Cd₃Hg₃S₂Se₄ (space group P1); r²SCAN; formation energy: -0.5 eV per atom
CaMgGe (space group P6₃mc); rMS-RPBEl (remark: doubtful: it includes the strain energy of another functional's geometry); formation energy: -0.5 eV per atom
LiSi (space group P3m1); PET-MAD-S 1.6 (machine-learned potential) (remark: doubtful: it includes the strain energy of another functional's geometry); formation energy: -0.1 eV per atom; vs experiment: LiSi (I41/a): formation enthalpy = -37 kJ/mol (at 298 K, from hydrogen sorption equilibria)
NaHfZrN₃ (space group C2/m); GGA-PBEsol; formation energy: -1.5 eV per atom
Ca₄ZnHg₃As₄ (space group P1); HSE; formation energy: -0.8 eV per atom
Hg₂SnSiSb₄ (space group I4̄); LDA; formation energy: 0.1 eV per atom
HfTi₂ (space group P6̄m2); vdW-DF3-opt1; formation energy: 0.1 eV per atom
Cd₂HgMgS₄ (space group Pmm2); GGA-PBEsol; formation energy: -0.7 eV per atom